| formula | symmetry | system | functional | average volume per atom [Å3/atom] | experiment |
|---|---|---|---|---|---|
| HfZr3CN3 | R3m | - | DFT (r2SCAN) | 12.2 | - |
| monoclinic tin cadmium mercury telluride (Sn2CdHgTe4) | Cm | - | DFT (PBEsol) | 30.8 | - |
| PtPdSe4 | P21/c | - | rev-vdW-DF2 | 22.2 | - |
| orthorhombic palladium nickel boride (Pd2NiB3) | Cmcm | +2% uniaxial deformation along [010] | CHGNet 0.3.0 (machine-learned potential) | 9.9 | - |
| ScAlN2 | R-3m | +1% biaxial strain in the (11-20) plane | PET-OMat-S (machine-learned potential) | 10.1 | - |
| tetragonal BaFe2PBi | I4mm | - | DFT (PBEsol) | 20.7 | - |
| tetragonal cesium rubidium iron oxide (CsRb4Fe3O6) | I-42d | - | PBE+U | 21.3 | - |
| cubic rubidium bromide (RbBr) | F-43m | - | revPBE+D3(BJ) | 59.5 | RbBr (Fm-3m): volume = 40.65 Å³/atom (diffraction) |
| cubic spinel In2ZnO4 | - | biaxially strained by +0.5% in the (001) plane | DFT (PBE) | 13.3 | - |
| stannite SnZnCu2Se4 | - | - | DFT (PBEsol) | 22.7 | volume = 22.93 Å³/atom (diffraction) |
| monoclinic calcium scandium vanadium oxide (Ca2ScVO6) | P21/c | - | CHGNet 0.3.0 (machine-learned potential) | 11.9 | - |
| Pd6SiGe2 | P-6 | - | DFT (PBEsol) | 14.5 | - |